First-principles data

crystal  space group  system  theory  remark  atomic volume [Å³ per atom]  experimental value
cubic Si7C  No. 215  +2% uniaxial strain along [001]  DFT-PBE  -  18  -
RbCo2F6  Imma  -  PBE+U  -  16  -
Ru4GeSi3  R3  +1.2% uniaxial strain along [0001]  PET-OMat-S (machine-learned potential)  -  14  -
Ta4WZr2C7  Cm  -  PET-MAD-S 1.6 (machine-learned potential)  -  11  -
NbWS3Te  Pmm2  +0.8% uniaxial strain along [001]  PBE+D3(BJ)  -  20  -
rhombohedral HfTaCSi  No. 160  -  LAK  -  15  -
tetragonal RbZn2AsSe  No. 119  -  DFT-PBEsol  -  28  -
orthorhombic Zn7S6Se  No. 44  -1.5% biaxial strain in the (001) plane  Stillinger-Weber (force field)  -  20  -
rhombohedral Ag3CuCl2Br2  No. 166  at 1 GPa  DFT-PBE  -  22  -
RuO4  C2/c  -1.6% uniaxial strain along [001]  rev-vdW-DF2  -  15  -
tetragonal Hf3ZrO8  No. 121  -  DFT-PBEsol  -  11  -
trigonal CuInB2C2  No. 164  at 3 GPa  MACE-MPA-0 (machine-learned potential)  doubtful: it relaxed to a cell whose proportions differ from the given one's by over 8%  11  -
rhombohedral Na3Ag2F5  No. 166  -  DFT-PBEsol  -  13  -
monoclinic NaMg4LaAs4  No. 10  -  PET-OMat-S+D3(BJ) (machine-learned potential)  -  23  -
In3GaN4  P3m1  -  DFT (r2SCAN)  -  15  -
monoclinic ScRh6C2S2  No. 6  +1% biaxial strain in the (100) plane  PET-OMat-S (machine-learned potential)  -  14  -
hexagonal Ni2CoPd  No. 187  -  EAM (force field)  -  12  -
BaTiO3  Amm2  +3% uniaxial strain along [010]  DFT-PBE  -  14  unstrained BaTiO3 (Amm2): volume 12.85 Å³/atom (diffraction)
rhombohedral graphite (C)  R-3m  started as C2/m  rev-vdW-DF2  -  9  volume 8.74 Å³/atom (diffraction)
hexagonal palladium antimonide  No. 194  started as wurtzite  LAK  -  27  -
orthorhombic ScIn2Fe3O9  No. 36  -  PBE+U  -  12  -
hexagonal aluminum phosphate  No. 186  -1.2% biaxial strain in the (0001) plane  DFT-PBE  -  18  unstrained AlPO4 (P3221): volume 12.88 Å³/atom (298 K, diffraction)
1T-hafnium diselenide  No. 164  +1% biaxial strain in the (0001) plane  PBE+D3(BJ)  -  25  -
rhombohedral MgCaO2  No. 166  -1% biaxial strain in the (11-20) plane  DFT-PBE  -  12  -
orthorhombic MoFe2B4  No. 71  -  MACE-MPA-0 (machine-learned potential)  -  8  volume 8.47 Å³/atom (diffraction)
K2PbPBr  Cmmm  -  DFT (LDA)  -  32  -
In2GaAlO6  Cm  -  DFT-PBE  -  12  -
tetragonal CaZn2Sb2  No. 139  at 4 GPa  PBE+D3  -  23  CaZn2Sb2 (P-3m1) at ambient pressure: volume 25.50 Å³/atom (diffraction)
orthorhombic zirconia  No. 29  +1.5% uniaxial strain along [010]  DFT-PBE  -  12  unstrained ZrO2 (Pca21): volume 11.28 Å³/atom (diffraction)
orthorhombic InGa3Sb4  No. 38  at 4 GPa  DFT (r2SCAN)  -  28  -
Nb2AsP  Imm2  -  PET-OMAD-S (machine-learned potential)  -  16  -
trigonal Ga4TeSe3  No. 156  -  PBE+D3(BJ)  -  26  -